First-principles data

When RaTe (Fm$\bar{3}$m) is calculated with r2SCAN+rVV10, the energy of formation is -2.0 eV/atom. When Hg in a 1000 nm Ga$_{16}$In$_{20}$N$_{36}$ layer doped at 1 × 10¹⁸ cm⁻³ is calculated with VASP (HSE06 on PBE+U geometries), the level above the valence edge is 0.6997 eV and the log10 of the SRH lifetime is -8.99 s. We ran r2SCAN+rVV10 on TlSbO$_2$ (P2/c) and found that its energy of formation is -1.2 eV/atom. We ran HSE on monoclinic LiVO$_3$ (C2/c) and found that its calculated least direct gap is 4.78 eV. Experiment gives it a band gap of 3.1 eV (powder, 295 K, diffuse reflectance). We ran RPBE on the (10-11) surface of YPtP (P-6m2) and found that its adsorption energy of C by RPBE is 2.68 eV, its adsorption energy of CH3 by RPBE is 0.36 eV and its adsorption energy of C less that of CH3 by RPBE is 2.32 eV. When Rh3Ag/Rh(111) is calculated with VASP (RPBE), the d-band centre is -1.60 eV, the lowest exchange energy with the second layer is 0.83 eV, the overpotential of oxygen reduction is 1.18 V, the overpotential of hydrogen evolution is 0.26 V and the dissolution potential is 0.53 V. When SiH$_2$(N$_1$CCCC$_1$)$_2$ at a temperature of 100 °C is calculated with B3LYP-D3(BJ) saddle energies with OrbMol vibrations in transition-state theory, the log10 of the selectivity for oxide is 9.37. When KZrSe$_2$ (R$\bar{3}$m) is calculated with GGA-PBE, the density is 4.64 g/cm³, the energy above competing phases is 14 meV/atom, the cohesive energy is 4.43 eV/atom and the states at Fermi level is 0.48 per eV per atom. When ordered K$_{0.5}$Na$_{0.5}$ScO$_2$ (R$\bar{3}$m) is calculated with r²SCAN, the volume is 13 Å³/atom. We ran a calculation of Eu²⁺'s light (r2SCAN+U ΔSCF and a learned potential's force constants) on SrAl2S4 (P21) and found that its width of Eu²⁺'s emission band at 300 K is 174 meV. When the H interstitial in Cu$_2$Al$_3$ (P$\bar{3}$m1) is calculated with r²SCAN, the binding energy of one added H atom is -0.91 eV, the volume that one added H atom takes up is 3.7 Å³ and the change of the cell's net moment with one H atom added is 0.00 μB. We ran r2SCAN+rVV10 on the (101) surface of LaYTe3 (Pnma) and found that its ionization energy is 5.6 eV. When the α-KHF$_2$(100) surface (I4/mcm) is calculated with r2SCAN+rVV10, the surface energy is 0.4 J/m2. When RbGeBr$_3$ (Pc) is calculated with r2SCAN+rVV10, the volume is 34 Å³/atom. As measured, RbGeBr3 (Pna21) has a volume of 34.80 Å³/atom (diffraction). We ran r2SCAN+rVV10 on PdTe$_3$ (R$\bar{3}$m) and found that its volume is 26 Å³/atom. We ran GGA-PBE on the beta-USi$_2$(10$\bar{1}$1) surface (P6/mmm) and found that its work function is 4.0 eV. Measurements on USi2 (phase not stated) find a work function of 3 eV (thermionic emission). We ran HSE on TlGeCl$_7$ (P$\bar{3}$) and found that its calculated band gap is 3.7 eV. When TlAlF$_4$ (C2/c) is calculated with DD-r2SCANH with spin-orbit coupling, the calculated band gap is 6.7 eV. We ran r2SCAN+rVV10 on the α-ThSi$_2$(112) surface and found that its surface energy is 1.1 J/m2. When Cd(NH$_3$)$_2$Cl$_2$ (Cmm2) is calculated with r2SCAN+rVV10, the energy of formation is -0.7 eV/atom. In the lab, Cd(NH3)2Cl2 (Cmmm) shows a formation enthalpy of -152 kcal/mol (298 K). When Li$_9$Rh$_{11}$Ga$_{24}$ (C2/m) is calculated with r²SCAN, the density is 7.91 g/cm³, the energy above competing phases is 39 meV/atom, the cohesive energy is 3.75 eV/atom and the states at Fermi level is 0.25 per eV per atom. We ran HSE06 defect energies in mass-action equilibrium on Cu2O, doped with 10^18 cm⁻³ N, grown at 1100 °C with anion share 1 and 10^−2 bar of hydrogen, annealed at 400 °C (remark: hydrogen from H2 or its compound with the anion, whichever gives it the lower chemical potential) and found that its log10 of the compensating charge per cm³ is 15.61. When a crystal of SnO grown under hydrogen at 10^−3 bar, anion share 1 and a temperature of 700 °C, with potassium doping of 10^19.8 per cm³ is calculated with VASP (PBEsol) (remark: hydrogen from H2 or its compound with the anion, whichever gives it the lower chemical potential), the log10 of the holes per cm³ is 19.87, the acceptor level is 0.0606 eV and the supersaturation is 0.220 eV. We ran r2SCAN with independent particles and HSE06's gap, at long wavelengths on MgIn$_2$O$_2$Cl$_4$ (C2/m) (gap: HSE06, wavelength: 589, thickness: 500) and found that its long-wave refractive index by independent particles is 1.82 and its long-wave birefringence by independent particles is 0.056.